crystal & space group & method & result & experiment \\
\hline
(NO2)Zr2(PO4)F6 & I41md & HSE06 & theoretical smallest direct band-gap energy Eg,dir 4.14 eV; theoretical Eg^SOC 4.13 eV & - \\
Pb₂TlSbO₄ & #31 & HSE06 & theoretical smallest direct band-gap energy Eg,dir 3.19 eV & - \\
Fe3AlO6 & R3 & HSE06 & theoretical smallest direct band-gap energy Eg,dir 3.53 eV; crystal density 5.00 g/cc; E_hull (compound itself excluded from the hull) 27 meV per atom & - \\
FeO & Ama2 & r2SCAN+U & theoretical smallest direct band-gap energy Eg,dir 0.83 eV & - \\
Cu₄O₃ & #141 & HSE06 & theoretical smallest direct band-gap energy Eg,dir 2.50 eV & Cu4O3 (paramelaconite, I41/amd): smallest direct gap = 1.37 eV (film, 300 K, UV-Vis-NIR transmission and reflectance) \\
cadmium(II) telluride & #136 & HSE06+D3 & theoretical smallest direct band-gap energy Eg,dir 1.79 eV; theoretical Eg^SOC 1.49 eV; crystal density 5.65 g/cc; E_hull (compound itself excluded from the hull) 72 meV per atom & CdTe (F-43m): density = 5.86 g/cm³ (300 K); CdTe (cubic, F-43m): band gap = 1.45 eV; CdTe (phase not stated): band gap = 1.5 eV (unstressed) \\
CdHgS₂ & #115 & HSE06 & theoretical smallest direct band-gap energy Eg,dir 1.23 eV; theoretical Eg^SOC 1.22 eV & - \\
Al₂Te₂S & #14 & r2SCAN+rVV10 & theoretical smallest direct band-gap energy Eg,dir 2.09 eV & - \\